Simulation summary

Formula & Symmetry & Case & Functional & Result & experiment \\
\hline
AlB$_{2}$N$_{3}$ & P6$_{3}$mc, #186 & +0.5% biaxial strain in the (0001) plane & LDA & lattice parameter a 2.738 Å; unit cell dimension c 13.53 Å; mass density 3.427 g/cm3; average nearest-neighbor distance 1.590 Å; minimum first-shell distance around B 1.511 Å; longest center-to-vertex distance in the B coordination polyhedron 1.668 Å & - \\
Bi2Sb2Se3Te3 & R3m & - & PBE+D3(BJ) & lattice parameter a 4.206 Å; unit cell dimension c 58.29 Å; mass density 7.147 g/cm3; average nearest-neighbor distance 2.982 Å; minimum first-shell distance around Sb 2.980 Å; longest center-to-vertex distance in the Sb coordination polyhedron 3.017 Å & - \\
hcp La & P63/mmc & - & GGA-PBEsol & lattice parameter a 3.655 Å; unit cell dimension c 5.993 Å; mass density 6.654 g/cm3; average nearest-neighbor distance 3.655 Å; minimum nearest-neighbour distance for La 3.655 Å & La (hexagonal close packed, P63/mmc): density 6.145 g/cm³ (298 K) \\
ordered Ca$_{0.5}$Sr$_{0.5}$TiO$_{3}$ & Pmm2, #25 & +0.75% uniaxial strain along [100] & GGA-PBE & lattice parameter a 3.911 Å; b-axis length 7.755 Å; unit cell dimension c 4.047 Å; mass density 4.321 g/cm3; average nearest-neighbor distance 2.019 Å; minimum first-shell distance around Ca 2.436 Å & - \\
lanthanum bismuth aluminum oxide LaBiAl$_{2}$O$_{6}$ & R32, #155 & at 8 GPa & GGA-PBE & lattice parameter a 5.340 Å; unit cell dimension c 12.96 Å; mass density 7.749 g/cm3; average nearest-neighbor distance 2.002 Å; mean bond length between the Bi site and its 3 nearest neighbours 2.404 Å & - \\
GeSi3O8 & C2/m & -0.5% biaxial strain in the (001) plane & GGA-PBEsol & lattice parameter a 8.450 Å; b-axis length 5.440 Å; unit cell dimension c 4.280 Å; mass density 4.809 g/cm3; average nearest-neighbor distance 1.773 Å; minimum first-shell distance around O 1.758 Å & - \\
RhCo & R-3m & +0.8% uniaxial strain along [0001] & GGA-PBEsol & lattice parameter a 2.600 Å; unit cell dimension c 12.58 Å; mass density 10.95 g/cm3; average nearest-neighbor distance 2.579 Å; minimum first-shell distance around Co 2.579 Å; longest center-to-vertex distance in the Co coordination polyhedron 2.600 Å & - \\
calcium lead zirconium oxide CaPb$_{2}$Zr$_{3}$O$_{9}$ & P4mm, #99 & -1% biaxial strain in the (001) plane & GGA-PBEsol & lattice parameter a 4.047 Å; unit cell dimension c 12.98 Å; mass density 6.809 g/cm3; average nearest-neighbor distance 2.107 Å; minimum first-shell distance around Ca 2.385 Å; longest center-to-vertex distance in the Ca coordination polyhedron 2.385 Å & - \\
hcp Ag & P63/mmc & -2% biaxial strain in the (0001) plane & LDA & lattice parameter a 2.778 Å; unit cell dimension c 4.713 Å; mass density 11.38 g/cm3; average nearest-neighbor distance 2.778 Å; minimum first-shell distance around Ag 2.778 Å; longest center-to-vertex distance in the Ag coordination polyhedron 2.850 Å & unstrained Ag (Fm-3m): density 10.5 g/cm³ (pure); unstrained Ag (P63/mmc): a = 2.93, c = 4.79 Å (diffraction) \\
magnesium iridium arsenide MgIrAs$_{2}$ & R3m, #160 & at 6 GPa & GGA-PBE & lattice parameter a 3.989 Å; unit cell dimension c 19.41 Å; mass density 6.825 g/cm3; average nearest-neighbor distance 2.387 Å; minimum first-shell distance around Ir 2.334 Å; longest center-to-vertex distance in the Ir coordination polyhedron 2.357 Å & - \\
Nb5Mn5Si6 & P31m & at 6 GPa & GGA-PBE & lattice parameter a 7.152 Å; unit cell dimension c 5.002 Å; mass density 6.803 g/cm3; average nearest-neighbor distance 2.443 Å; minimum first-shell distance around Nb 2.444 Å; longest center-to-vertex distance in the Nb coordination polyhedron 3.202 Å & - \\
barium iron phosphide BaFe$_{2}$P$_{2}$ & I4/mmm, #139 & at 2.5 GPa & GGA-PBEsol & lattice parameter a 3.769 Å; unit cell dimension c 11.96 Å; mass density 6.080 g/cm3; average nearest-neighbor distance 2.398 Å; minimum first-shell distance around Ba 3.268 Å; longest center-to-vertex distance in the Ba coordination polyhedron 4.088 Å & BaFe2P2 (I4/mmm) at ambient pressure: a = 3.84, c = 12.442 Å (diffraction) \\
TiCrCSi & R3m & -4.5% uniaxial strain along [0001] & r²SCAN & lattice parameter a 3.013 Å; unit cell dimension c 17.89 Å; mass density 4.958 g/cm3; average nearest-neighbor distance 2.138 Å; minimum first-shell distance around Si 2.493 Å; longest center-to-vertex distance in the Si coordination polyhedron 3.013 Å & - \\
vanadium(IV) oxide (VO$_{2}$) & Fm$\bar{3}$m, #225 & - & LDA & lattice parameter a 4.654 Å; mass density 5.466 g/cm3; average nearest-neighbor distance 2.015 Å & VO2 (P21/c): density 4.65 g/cm³ \\
low cristobalite (silicon dioxide) & - & - & GGA-PBEsol & lattice parameter a 5.025 Å; unit cell dimension c 7.002 Å; mass density 2.257 g/cm3; average nearest-neighbor distance 1.620 Å & a = 4.97, c = 6.94 Å (low-cristobalite), density 2.26 g/cm³ (cristobalite, X-ray density, phase in fly ash sintered at 1200 C, X-ray diffraction) \\
cubic strontium tin oxide & - & - & GGA-PBE & lattice parameter a 4.112 Å; mass density 6.074 g/cm3; average nearest-neighbor distance 2.226 Å; minimum first-shell distance around Sr 2.908 Å; longest center-to-vertex distance in the Sr coordination polyhedron 2.908 Å & SrSnO3 (perovskite, Pnma): density 6.434 g/cm³ (from unit-cell volume) \\